At the r2SCAN meta-GGA level, orthorhombic Rh5Ga2As (rhodium gallium arsenide) [Pbam] shows a volume of 13.9 Å³ per atom. According to r2SCAN meta-GGA, tetragonal Ag2ZnI4 (silver zinc iodide) [I-42m] has a volume of 37.0 Å³ per atom. According to r2SCAN meta-GGA, chalcopyrite MgSiN2 [I-42d] has a volume of 10.6 Å³ per atom. Experiment gives Mn5Si3 (P63/mcm) a volume of 12.44 Å³/atom (diffraction). At the r2SCAN meta-GGA level, hexagonal Mn5Si3 [P63/mcm] shows a volume of 12.7 Å³ per atom.